Calculated properties

DFT (PBEsol) run on zinc telluride finished: K0 = 52 GPa [experiment: bulk modulus = 50.9 GPa]
DFT-LDA run on rock-salt hafnium nitride, at 6 GPa finished: mean density of states in a window of roughly ±0.2 eV centred on EF = 0.287 states/eV per atom, ⟨vF⟩ = 11.43 10⁵ m/s
Tersoff (force field) run on silicon finished: average volume per atom = 20.0 Å³ per atom [experiment: volume = 20.02 Å³/atom (298 K, diffraction)]
PET-OMAD-S (machine-learned potential) run on calcium cyanamide (C2/m) finished: G_VRH = 16.01 GPa, modulus of elasticity (Hill average) = 44.66 GPa, isotropic Poisson ratio (VRH) = 0.395, polycrystalline P-wave velocity = 6.294 km/s, polycrystalline transverse sound velocity = 2.620 km/s, ΘD (elastic) = 363.9 K